First-principles data

Calculations on Ag3 Zn1 in Pm-3m with DFT (PBEsol) yield a calculated E_gap of 0.00 eV.
Calculations on β-Si3N4 in P63/m (started as P63) with DFT (PBEsol) yield a calculated E_gap of 4.12 eV. In the lab, Si3N4 (amorphous) shows a band gap of 5.0 eV (stoichiometric).
With PBE0, we obtain for wurtzite mercury(II) sulfide (on the lattice of CdS) (remark: doubtful: the run may have ended in a false, metastable or unconverged electronic or spin state) a calculated E_gap of 0.00 eV. As measured, unstrained HgS (α (trigonal)) has a band gap of 2.0 eV.
With DFT-LDA, we obtain for LiMg5O3F5 in R3m a calculated E_gap of 3.84 eV.
With DFT (PBE), we obtain for Al2 Bi1 La1 O6 in R32 (+1.5% biaxial strain in the (0001) plane, other dimensions held) a calculated E_gap of 2.58 eV.
With HSEsol, we obtain for SnPSe3 in P21/c (-3% uniaxial strain along [100], other dimensions held) a calculated E_gap of 1.82 eV. In experiments on unstrained SnPSe3 (P21/c), the band gap is 1.73 eV (single crystal).
Calculations on ordered Ge0.5Sn0.25Si0.25O2 in Pm with revTPSS yield a calculated E_gap of 1.93 eV.
Calculations on AgZn3 in P-6m2 (+1.2% biaxial strain in the (0001) plane) with DFT (PBE) yield a calculated E_gap of 0.00 eV. Measurements on unstrained Ag0.25Zn0.75 (alloy, P63/mmc) find a band gap of 0 eV (a metal, no gap).
With r2SCAN meta-GGA, we obtain for W2C (tungsten hemicarbide) in Pbcn (+1.6% uniaxial strain along [001]) a calculated E_gap of 0.00 eV. In experiments on unstrained W2C (orthorhombic, Pbcn), the band gap is 0 eV (metallic, no gap).
Calculations on NaGaTe2 in I4/mcm (at 1 GPa) with PBE0 yield a calculated E_gap of 1.43 eV.
With HSE06@PBE, we obtain for ordered AlAs0.5P0.5 in P3m1 a calculated E_gap of 1.93 eV.
Calculations on 6H-carborundum in P6_3mc with HSE06 hybrid DFT yield a calculated E_gap of 2.93 eV. In experiments on it, the band gap is 3.03 eV (6H, 0 K, indirect).
With HSE06@PBE, we obtain for Mo4SSe7 in P3m1 (-1.5% biaxial strain in the (0001) plane, other dimensions held) a calculated E_gap of 1.03 eV.
With DFT (PBE), we obtain for LiCo7O8 in R-3m a calculated E_gap of 0.00 eV.
Calculations on Ge1 Mo1 Si1 in I4mm (-2.4% biaxial strain in the (110) plane) with DFT-LDA yield a calculated E_gap of 0.00 eV.
Calculations on F1 P1 Zn2 in P-6m2 with PBE+D3(BJ) yield a calculated E_gap of 0.00 eV.
Calculations on S1 Se1 Te1 Zn3 in P3m1 (+1.5% biaxial strain in the (11-20) plane) with HSE06@PBE yield a calculated E_gap of 0.90 eV.
With DFT (PBE), we obtain for ZnSiO3 (zinc metasilicate) in R32 (-2% uniaxial strain along [0001]) a calculated E_gap of 3.35 eV.
With DFT (PBE), we obtain for Ba1 S3 Sn1 in P6_3/mmc a calculated E_gap of 0.47 eV.
With DFT (PBE), we obtain for Al1 Cu1 Ni1 in I4mm a calculated E_gap of 0.00 eV.
Calculations on Al2TaNbO8 in Cm (-2% biaxial strain in the (001) plane) with HSE06@PBE yield a calculated E_gap of 5.36 eV.
With DFT (PBE), we obtain for ordered Ba0.5Sr0.5RuO3 in Imm2 (+2.25% shear strain between [001] and [100]) a calculated E_gap of 0.00 eV.
Calculations on ordered InP0.6As0.4 in Cm (-1.2% uniaxial strain along [010]) with r2SCAN meta-GGA yield a calculated E_gap of 0.57 eV. In the lab, InP0.6As0.4 (alloy, F-43m) shows a band gap of 0.93 eV (film, 4 K, photoluminescence).
With GLLB-SC, we obtain for ordered BaZr0.5Ti0.5O3 in Amm2 (+2.25% shear strain between [010] and [100]) a calculated E_gap of 5.02 eV. Experimentally, unstrained BaZr0.5Ti0.5O3 (alloy, Pm-3m) has a band gap of 3.3 eV (diffuse reflectance).